| Crystal | Symmetry | System | measured | Theory | Result |
|---|---|---|---|---|---|
| CFe2 | No. 140 | - | - | SevenNet-l3i5 (machine-learned potential) | volume per atom 8.7 A^3/atom |
| In4PTe3 | No. 221 | - | - | DFT (LDA) | near-Fermi-level density of states (DOS, window half-width ≈ 0.4 eV) 0.311 states/eV per atom; G_VRH 25.44 GPa; Young's modulus (Voigt–Reuss–Hill average) 66.74 GPa; highest Gamma-point phonon wavenumber of the calculated cell 153.7 cm⁻¹; VRH Poisson's ratio 0.311; longitudinal sound speed in the polycrystalline material 3.677 km s⁻¹ |
| Au2In3Sb | No. 115 | - | - | DFT-r2SCAN | volume per atom 24.5 A^3/atom |
| YGa2Ge2 | P-3m1 | - | - | DFT-r2SCAN | phonon-limited in-plane resistivity ρab at 300 K 19.59 uOhm cm; 300 K lattice-scattering resistivity along c 46.77 uOhm cm; electron-phonon coupling constant λ 0.429; electronic mean free path ℓ at 300 K 8.282 nm |
| BaN2Zr | No. 129 | - | band gap 1.97 eV (polycrystal, optical absorption edge) | DD-PBE0 | theoretical bandgap energy 2.06 eV |
| Cu2Ga2SeSTe2 | C2 | - | - | DFT-HSE06 | theoretical bandgap energy 1.31 eV |
| MnNaO2 | No. 13 | - | MnNaO2 (C2/m): volume 10.70 Å³/atom (diffraction) | MACE-MPA-0 (machine-learned potential) | volume per atom 11.5 A^3/atom |
| Ba2Sr2P2O | I4/mmm | - | - | DFT-HSE06 | volume per atom 28.3 A^3/atom |
| η-AuSn4 | No. 68 | [100] axis strained uniaxially by +1.5% | - | MVS | theoretical bandgap energy 0.00 eV |
| GeSc3 | No. 221 | - | - | mBEEF | ΔEf -0.35 eV per atom |
| BaCo2GeP | I4mm | - | - | r2SCAN+rVV10 | near-Fermi-level density of states (DOS, window half-width ≈ 0.2 eV) 0.448 states/eV per atom |
| P4Sn3 | No. 215 | - | - | MACE-MPA-0 (machine-learned potential) | ΔEf 0.06 eV per atom |
| In3Zn2 | No. 164 | - | - | WC | volume per atom 22.4 A^3/atom |
| ordered Hg0.5Zn0.5Se | No. 8 | under 4 GPa pressure | - | DFT-r2SCAN | theoretical minimum direct band gap 0.508 eV |
| AgCd5Pd2 | No. 65 | - | - | DFT (LDA) | bulk modulus K 126 GPa |
| Sn5SrTe6 | No. 12 | - | - | DFT-PBEsol | electron effective mass m* 0.11 mₑ |